GGA-PBE run on In2SbAs (P-4m2, tetragonal) finished: lattice constant a = 4.536 Å, lattice constant c = 6.412 Å, density = 5.366 g/cm³, mean distance to the nearest neighbour = 2.748 Å
CHGNet 0.3.0 (machine-learned potential) run on TlCu2TaS4 (Ama2), +1.2% biaxial strain in the (001) plane finished: volume = 25.4 Å³ per atom [lab value: unstrained TlCu2TaS4 (Ama2): volume = 23.07 Å³/atom (diffraction)]
PBE+D3(BJ) run on rhombohedral tungsten(IV) sulfide finished: volume = 17.4 Å³ per atom [lab value: volume = 17.74 Å³/atom (diffraction)]
PET-OMat-S (machine-learned potential) run on hcp elemental tantalum finished: volume = 18.8 Å³ per atom [lab value: Ta (P-421m): volume = 18.44 Å³/atom (295 K, diffraction)]
PBE+rVV10L run on 2H-tantalum disulphide, under 1.5 GPa pressure finished: theoretical band gap = 0.00 eV
GGA-PBEsol run on lead metastannate (Pm-3m, cubic), at the lattice parameters of PbTiO3 finished: shear modulus (Hill average) = 116.8 GPa, Young's modulus (Hill average) = 305.5 GPa, elastic constant C11 = 475.1 GPa, elastic constant C12 = 160.6 GPa, elastic constant C44 = 95.52 GPa
GGA-PBEsol run on Co2BaAs2 (I4/mmm, tetragonal), +4.5% (001) biaxial strain finished: lattice constant a = 3.993 Å, lattice constant c = 12.04 Å, density = 7.008 g/cm³, mean distance to the nearest neighbour = 2.523 Å, shortest distance from Co to its first shell of neighbours = 2.310 Å, longest distance from Co to its first shell of neighbours = 2.310 Å [lab value: unstrained Co2BaAs2 (I4/mmm): a = 3.954, c = 12.652 Å (powder X-ray diffraction)]
GGA-PBEsol run on mercury difluoride (Fm-3m, cubic) (remark: doubtful) finished: mean electronic relative permittivity = 3.929
HSE06@PBE run on sodium bismuth disulfide (R-3m, rhombohedral), -1.6% (0001) biaxial strain finished: theoretical band gap = 2.19 eV [lab value: NaBiS2 (alloy, Fm-3m): band gap = 1.4 eV (nanostructure, optical absorption)]
GGA-PBE run on GaInSe2, 2D sheet, +3.2% uniaxial strain along the shortest lattice vector (remark: doubtful) finished: electron affinity = 4.60 eV
LDA run on Sn2Pb2S3Se (R3m, rhombohedral), sheared by +5.4% between the [0001] and [1-100] axes (remark: doubtful: the k-points may have missed a band edge, or a crossing of bands) finished: theoretical band gap = 0.23 eV
GGA-PBEsol run on rock-salt germanium(II) sulfide (Fm-3m, cubic) finished: volume = 19.0 Å³ per atom [lab value: GeS (Pnma): volume = 20.54 Å³/atom (diffraction)]
r²SCAN run on Cd7MgO8 (P3m1, trigonal) finished: theoretical band gap = 0.26 eV
GGA-PBEsol run on Ni4GeSi3 (Pm, monoclinic), ε_[010] = -1%, uniaxial finished: theoretical band gap = 0.00 eV
PBE0@PBE run on Rb4HCl3 (P4/mmm, tetragonal), under biaxial strain of -1.5% in the (100) plane, other dimensions fixed finished: theoretical band gap = 5.14 eV
PET-OMAD-S (machine-learned potential) run on TaN (P63/mmc) (remark: without LO-TO splitting) finished: top optical phonon = 663 cm⁻¹
r²SCAN run on In3Ru (P4_2/mnm, tetragonal), +2.4% (001) biaxial strain finished: lattice constant a = 7.198 Å, lattice constant c = 7.108 Å, density = 8.035 g/cm³, mean distance to the nearest neighbour = 2.699 Å, shortest distance from Ru to its first shell of neighbours = 2.693 Å, longest distance from Ru to its first shell of neighbours = 3.185 Å [lab value: unstrained In3Ru (P42/mnm): a = 7.003, c = 7.247 Å (diffraction)]
LDA run on Rb4Br3Cl (Im-3m) finished: theoretical smallest direct gap = 3.979 eV
MEAM (force field) run on palladium finished: elastic Debye temperature = 279.3 K [lab value: Debye temperature = 271 K (compiled low-temperature limit)]
MACE-MPA-0 (machine-learned potential) run on NbIr2TiO8 (Cmmm, orthorhombic) finished: shear modulus (Hill average) = 73.30 GPa, Young's modulus (Hill average) = 198.1 GPa, Poisson's ratio (Hill average) = 0.352, longitudinal speed of sound in a polycrystal = 6.364 km/s, transverse speed of sound in a polycrystal = 3.045 km/s, elastic Debye temperature = 452.5 K
LDA run on antiperovskite La3InN (Pm-3m) finished: density of states within about 0.2 eV of the Fermi level = 0.535 states/eV per atom
GGA-PBEsol run on MgO, sheet finished: mean distance to the nearest neighbour = 1.987 Å, height between the outermost atoms = 0.000 Å, lattice constant a = 2.810 Å, mean distance from the Mg site to its 4 nearest neighbours = 1.987 Å
AM05 run on Al6Se7 (P21/m), on the lattice of In6Se7 finished: theoretical band gap = 0.40 eV
GGA-PBEsol run on SnSi3O8 (Immm), +3% biaxial strain in the (010) plane, other dimensions held finished: lowest optical phonon at the zone centre (negative if imaginary) = -230.4 cm⁻¹, mean electronic relative permittivity = 3.924, long-wavelength refractive index (mean over directions) = 1.981